Q: What does TM give for Li2InBiBr6 in R-3?
A: The calculated electronic band gap is 2.41 eV.

Q: What does MVS give for TiS (titanium monosulfide) in P-6m2 (biaxial ε∥ = +2.4%, (11-20) plane)?
A: The calculated electronic band gap is 0.00 eV.

Task: estimate the HSEsol result for Ag3TlGa2S6 in I-4.
Answer: calculated electronic band gap 1.42 eV

Task: estimate the HSE06 result for AgAlSe2 (silver aluminum selenide) in P-4m2 (+3% equibiaxial strain in (001), other strain components zero).
Answer: calculated electronic band gap 1.61 eV
When unstrained AgAlSe2 (chalcopyrite, I-42d) is measured, the band gap is 2.55 eV.

Task: estimate the HSE06 result for ZrCu2Pb in P63/mmc (at the lattice parameters of ZrCu2Sn).
Answer: calculated electronic band gap 0.00 eV

Task: estimate the HISS result for Cu4Rh2NiAl7 in C2/m (at the lattice parameters of Ru4Rh2NiAl7).
Answer: calculated electronic band gap 0.00 eV

Task: estimate the WC result for NbTe (niobium monotelluride) in P63/mmc (biaxial ε∥ = +2%, (11-20) plane).
Answer: calculated electronic band gap 0.00 eV

Task: estimate the TM result for TeS in P1.
Answer: calculated electronic band gap 0.96 eV

Task: estimate the HSE06 result for CaLa2Nb2O9 in I4/mmm.
Answer: calculated electronic band gap 2.98 eV

Task: estimate the r2SCAN+rVV10 result for CaAt2 in P-3m1 (+1% biaxial strain in the (0001) plane).
Answer: calculated electronic band gap 3.43 eV

Task: estimate the r2SCAN50 result for LaCmBr3Cl3 in P-6 (+3% uniaxial deformation along [11-20]).
Answer: calculated electronic band gap 7.57 eV

Task: estimate the HSE06 result for ordered CrSCl0.5I0.5 in Pmm2.
Answer: calculated electronic band gap 1.46 eV

Q: What does HSE06 give for Nb3Pd in Pm-3n?
A: The calculated electronic band gap is 0.00 eV.

Task: estimate the r2SCAN result for PbZnSSe in P63mc (remark: doubtful: two programs disagree under PBEsol).
Answer: calculated electronic band gap 1.07 eV

Q: What does HSE06 give for delafossite silver aluminate in R-3m (+0.75% uniaxial deformation along [11-20])?
A: The calculated electronic band gap is 2.87 eV.
In the lab, unstrained AgAlO2 (3-layer polytype, R-3m) shows a band gap of 3.2 eV (powder, diffuse reflectance).

Task: estimate the optB88-vdW result for FeIr2Zn in P4/mmm (biaxial ε∥ = +3%, (001) plane).
Answer: calculated electronic band gap 0.00 eV